First-principles data

When In₄BPSb₄ (space group R3m) is calculated with PBEsol (remark: without LO-TO splitting), the highest optical phonon frequency at Γ is 530 1/cm.
When Cd₆SSe₃Te₂ (space group P3m1) is calculated with PET-OMAD-S (machine-learned potential) (remark: without LO-TO splitting), the highest optical phonon frequency at Γ is 201 1/cm.
When CrBO₄ (space group I4̄) is calculated with PET-OMat-S (machine-learned potential) (remark: without LO-TO splitting), the highest optical phonon frequency at Γ is 915 1/cm.
When CdRh₇ (space group Fm3̄m) is calculated with WC (remark: without LO-TO splitting), the highest optical phonon frequency at Γ is 266 1/cm.
We ran PBEsol on Ir₅CoSi₃ (space group I4̄m2) (remark: without LO-TO splitting) and found that its highest optical phonon frequency at Γ is 413 1/cm.
When WV4C5 (space group P3m1) is calculated with PET-MAD-S 1.6 (machine-learned potential) (remark: without LO-TO splitting), the highest optical phonon frequency at Γ is 769 1/cm.
We ran MACE-MPA-0 (machine-learned potential) on La4Tl2O (space group I4/mmm) (remark: without LO-TO splitting) and found that its highest optical phonon frequency at Γ is 245 1/cm.
We ran PBEsol on Ta4CoFe3 (space group P4/mmm) (remark: without LO-TO splitting) and found that its highest optical phonon frequency at Γ is 219 1/cm.
We ran MACE-MPA-0 (machine-learned potential) on Rh₅PdCe₂B₂ (space group I4/mmm) (remark: without LO-TO splitting) and found that its highest optical phonon frequency at Γ is 563 1/cm.
When ZnSc₃S (space group Cmcm) is calculated with PBEsol (remark: without LO-TO splitting), the highest optical phonon frequency at Γ is 417 1/cm.
When Ga₃InLa₄O₁₂ (space group P1̄) is calculated with PET-OMat-S (machine-learned potential) (remark: without LO-TO splitting), the highest optical phonon frequency at Γ is 627 1/cm.
When unstrained BaS (Fm-3m) is measured, the highest zone-centre phonon is 150 cm⁻¹ (infrared reflection TO mode). We ran PBEsol on B1 barium sulphide (+2.4% (111) biaxial strain) (remark: without LO-TO splitting) and found that its highest optical phonon frequency at Γ is 139 1/cm.
When Zn₂PbCs₂S₄ (space group C2/m) is calculated with PBEsol (remark: without LO-TO splitting), the highest optical phonon frequency at Γ is 314 1/cm.
When Zn₆Mg₂Cs₂As₃P₃ (space group Fmm2) (ordered Fmm2 structure with 57% unlike-atom pairs) is calculated with PET-OMat-S (machine-learned potential) (remark: without LO-TO splitting), the highest optical phonon frequency at Γ is 344 1/cm.
We ran PET-OMAD-S (machine-learned potential) on Pb₆Ba (space group Cmcm) (remark: without LO-TO splitting) and found that its highest optical phonon frequency at Γ is 106 1/cm.
We ran PBEsol on Al3N2As (space group I-4m2) (remark: without LO-TO splitting) and found that its highest optical phonon frequency at Γ is 606 1/cm.